Computed values

W2S3Se (space group Pm), sheet, 1 layer
functional: rev-vdW-DF2
calculated minimum direct band gap: 1.866 eV

Sb₆SSe₂Te₆ (space group Cm), 2D sheet, N = 2 layers
functional: HSE06@PBE
calculated minimum direct band gap: 0.700 eV

BaGa₂As₂ (space group P2₁/c), (010) surface plane, 9.9 Å thick
functional: HSE06@PBE
calculated minimum direct band gap: 1.191 eV

Ruddlesden-Popper Ba₂PbO₄, (001) surface plane, 13.3 Å thick
functional: HSE06@PBE
calculated minimum direct band gap: 3.068 eV

InGaZnO₄ (space group R3m), (112̄0) surface plane, 4.9 Å thick
functional: HSE06+D3(BJ)
remark: doubtful: the cells may differ in a second way, such as a distortion that only some of them made, so their differences needn't come from the stated change
calculated minimum direct band gap: 2.678 eV
experiment: bulk InGaZnO4 (R-3m): band gap = 3.27 eV (powder, optical gap)

gamma-LiAlO₂, (001) surface plane, 6.3 Å thick
functional: HSE06@PBE
calculated minimum direct band gap: 5.524 eV

In3P2As (space group Imm2), (100) surface, 4.2 Å film
functional: r2SCAN+D4
calculated minimum direct band gap: 2.058 eV

SnGe₂S₃ (space group P3m1), (112̄0) surface plane, 7.7 Å thick
functional: PBEsol
calculated minimum direct band gap: 0.932 eV

Pb₇S₆Se (space group C2/m), (110) surface plane, 8.3 Å thick
functional: HSE06@PBE
calculated minimum direct band gap: 1.842 eV

SiO2, (001) film, about 7 Å thick, with S for the outermost O
functional: r2SCAN+rVV10
calculated minimum direct band gap: 3.327 eV

Al4P2AsSb (space group R3m), (11-20) surface, 8.1 Å film
functional: HSE06
calculated minimum direct band gap: 1.926 eV

Ta₂O₅ (space group Cmmm), (010) surface plane, 19.7 Å thick
functional: HSE06@PBE
calculated minimum direct band gap: 3.962 eV
experiment: bulk Ta2O5 (Amm2): band gap = 4.0 eV (powder, diffuse reflectance)

demicheleite-(I) (BiSI), (010) surface plane, 6.3 Å thick
functional: PBE0@PBE
calculated minimum direct band gap: 3.107 eV
experiment: bulk BiSI (Pnma): smallest direct gap = 1.63 eV (room-temperature photoluminescence peak)

ordered Li₃Sb₀.₅As₀.₅ (space group R3̄m), (101̄0) surface plane, 6.5 Å thick
functional: HSE06@PBE
calculated minimum direct band gap: 1.091 eV

SnSi₂ (space group I4̄m2), (100) surface plane, H-terminated 6.1 Å slab
functional: PBE0@PBE
calculated minimum direct band gap: 2.317 eV

ordered Ga₀.₅Al₀.₅N (space group Cm), (010) surface plane, 6.3 Å thick
functional: PBE0@PBE
calculated minimum direct band gap: 4.206 eV